Nb3MoC2N2 (P4/mmm) was studied in hybrid DFT (HSE06), where its volume equals 10.6 Å³ per atom.

AlNbHf2C4 (Pmmm) was studied in DFT (PBEsol), where its volume equals 11.4 Å³ per atom.

LaHfPd2Ga2 (P-3m1) was studied in r2SCAN+rVV10, where its volume equals 19.9 Å³ per atom.

Within DFT (PBEsol), CrB-type VB (Cmcm) (-1.2% biaxial strain in the (100) plane) is found to have a volume of 8.7 Å³ per atom. In experiments on unstrained VB (Cmcm), the volume is 9.16 Å³/atom (295 K, diffraction).

B19 PdTi (Pmma) was studied in DFT (PBEsol), where its volume equals 15.1 Å³ per atom. In experiments on PdTi (Pm-3m), the volume is 16.08 Å³/atom (diffraction).

Within hybrid DFT (HSE06), Zn3MgCd2S2Se4 (P1) is found to have a volume of 24.4 Å³ per atom.

Within r2SCAN+SOC, AuSiAs (R3m) (-1.5% strain applied along the [11-20] axis) is found to have a volume of 22.3 Å³ per atom.

Zn3MgO4 (Cmmm) (-2.4% strain applied along the [100] axis) was studied in DFT (PBEsol), where its volume equals 9.6 Å³ per atom.

Within DFT (r2SCAN), Li3SbSe3S (Cm) is found to have a volume of 24.4 Å³ per atom.

Within DFT (r2SCAN), Au2Pd3Mg (P-3m1) is found to have a volume of 16.0 Å³ per atom.

Within DFT (LDA), RuSrO4F (C2/m) is found to have a volume of 18.0 Å³ per atom.

AuLiTe (P63mc) was studied in PBEsol+D3(BJ), where its volume equals 20.9 Å³ per atom.

Within DFT (r2SCAN), Al3LiAs2Se2 (P-4m2) is found to have a volume of 23.0 Å³ per atom.

InLaS2 (R3m) was studied in PET-OMAD-S (machine-learned potential), where its volume equals 27.3 Å³ per atom.

Within rVV10, YHBr2 (P63/mmc) (-1.2% biaxial strain in the (0001) plane) is found to have a volume of 22.0 Å³ per atom.

Within optB88-vdW, rock-salt TaC (Fm-3m) (+3% uniaxial strain along [111]) is found to have a volume of 11.3 Å³ per atom. Measurements on unstrained TaC (Fm-3m) find a volume of 11.04 Å³/atom (diffraction).

Mo (P6/mmm) was studied in GAM, where its volume equals 16.1 Å³ per atom. In experiments on Mo (Im-3m), the volume is 15.59 Å³/atom (diffraction).

Ga6RhLa (P4/mmm) was studied in r2SCAN+SOC, where its volume equals 18.7 Å³ per atom.

Ca3MgO4 (Cmmm) (-1.6% uniaxial strain along [001]) was studied in r2SCAN+D3(BJ), where its volume equals 12.4 Å³ per atom.

CaTl2GeS4 (I-42m) was studied in SCAN+rVV10, where its volume equals 25.0 Å³ per atom.

Within N12, InMo3 (Pm-3n) is found to have a volume of 16.3 Å³ per atom.

MgBe5S2Te4 (P3m1) (-1.5% uniaxial strain along [0001]) was studied in r2SCAN+SOC, where its volume equals 21.2 Å³ per atom.

PtAg (Pmmn) was studied in r2SCAN+SOC, where its volume equals 16.2 Å³ per atom.

Within hybrid DFT (HSE06), Cu2GeTe3 (Imm2) (-2% (010) biaxial strain) is found to have a volume of 26.4 Å³ per atom.